First-principles data

With DFT-PBE, we obtain for TiC (P63/mmc) a near-Fermi-level density of states (DOS, window half-width ≈ 0.2 eV) of 0.125 states/eV per atom.
With HSE03, we obtain for 2H-InCuO2 a calculated smallest direct gap of 2.372 eV.
With GW (G0W0@PBE), we obtain for 2H-SiC (P63mc) (-1% [0001] uniaxial strain) a calculated smallest direct gap of 4.838 eV. As measured, unstrained SiC (cubic, F-43m) has a smallest direct gap of 6.0 eV (300 K).
Calculations on Be3Mn (Pm-3m) with PET-OMat-S (machine-learned potential) yield a frequency of the lowest Γ-point optical mode (negative values denote imaginary frequencies) of 448.5 cm^-1.
Calculations on Sn4TiS10 (P-3m1) with PBE+D3(BJ) yield a cell volume per atom of 21.7 Å3/atom.
Calculations on MoWN (I41md) (+2% axial strain along [110] at fixed cross-section) with DFT-PBEsol yield a near-Fermi-level density of states (DOS, window half-width ≈ 0.2 eV) of 0.628 states/eV per atom, a strain energy per atom of 7.993 meV/atom and a uniaxial stress (+ tensile, − compressive) of 10.86 GPa.
Calculations on Cu2SSe (P4mm) with DFT-r2SCAN yield a calculated band-gap energy of 0.00 eV.
With PBE+D3(BJ), we obtain for TiSn3S4Se4 (P3m1) (+2% uniaxial strain along [0001], other dimensions held) a strain energy per atom of 0.566 meV/atom and a uniaxial stress (+ tensile, − compressive) of 0.626 GPa.
Calculations on ordered Mg0.5Zn0.5Se0.25Te0.75 (Pm) (+3% (001) biaxial strain, out-of-plane dimension fixed) with DFT-PBEsol yield a harmonic mean of the directional hole effective masses of 0.263 m₀, a strain energy per atom of 14.55 meV/atom and a mean biaxial stress (tension positive) of 2.583 GPa.
With DFT-r2SCAN, we obtain for K2NiF4-type ZrSr2O4 (-4.5% (001) biaxial strain, out-of-plane dimension fixed) (remark: doubtful) an average electron effective mass of 0.49 m₀.
Calculations on wurtzite ZnS (P63mc) with DFT-r2SCAN yield a cell volume per atom of 19.6 Å3/atom. Experimentally, it has a volume of 19.81 Å³/atom (diffraction).
With DFT-r2SCAN, we obtain for Mo2N (R-3m) a formation energy of -0.33 eV atom⁻¹. As measured, Mo2N (phase not stated) has a formation enthalpy of -19.5 kcal/mol (298.15 K, combustion calorimetry).
With PET-OMat-S+D3(BJ) (machine-learned potential), we obtain for CuAu-ordered GaAs0.5P0.5 a cell volume per atom of 21.5 Å3/atom.
Calculations on WS3 (Pm-3m) (-2.4% (111) biaxial strain) with optB88-vdW yield a cell volume per atom of 25.3 Å3/atom.
With MACE-MPA-0 (machine-learned potential), we obtain for Fe6LiGe3Si (R3m) (-2.4% [0001] uniaxial strain) a strain energy per atom of 4.412 meV/atom and a uniaxial stress (+ tensile, − compressive) of -4.820 GPa.
Calculations on Zr6NiTe2 (P-62m) with DFT-PBEsol yield a near-Fermi-level density of states (DOS, window half-width ≈ 0.2 eV) of 0.595 states/eV per atom.
With DFT-PBEsol, we obtain for Al8Mo3 (C2/m) a near-Fermi-level density of states (DOS, window half-width ≈ 0.4 eV) of 0.200 states/eV per atom.
Calculations on Zr2OsCu (P4/mmm) (-0.8% uniaxial strain along [110]) with SevenNet-l3i5 (machine-learned potential) (remark: doubtful: it relaxed to a cell whose proportions differ from the given one's by over 8%) yield a cell volume per atom of 17.7 Å3/atom.
With DFT-r2SCAN, we obtain for SnZrCa2O6 (P4/mmm) (under an applied pressure of 8 GPa) a lattice parameter a of 4.022 angstrom, a lattice parameter c of 7.990 angstrom, a theoretical density of 4.961 g/cm^3, a mean nearest-neighbor separation of 2.157 angstrom and a mean Ca-site bond distance (CN = 12) of 2.838 angstrom.
With DFT-PBEsol, we obtain for Sc2InGaO6 (R3) (+1% biaxial strain in the (0001) plane) an average electron effective mass of 0.42 m₀.
Calculations on B2 HgMn with DFT-PBEsol (remark: not the ground state) yield a cell volume per atom of 17.1 Å3/atom. As measured, it has a volume of 18.38 Å³/atom (diffraction).
Calculations on Mo3Ta (Pm-3n) with DFT-PBEsol yield a lattice parameter a of 5.059 angstrom, a theoretical density of 12.02 g/cm^3 and a mean nearest-neighbor separation of 2.604 angstrom.
Calculations on cubic TaC with WC (remark: without LO-TO splitting) yield an ω_max(Γ) of 554 cm^-1.
Calculations on Sr2NaSiI (P4mm) with PET-MAD-S 1.6 (machine-learned potential) (remark: without LO-TO splitting) yield an ω_max(Γ) of 279 cm^-1.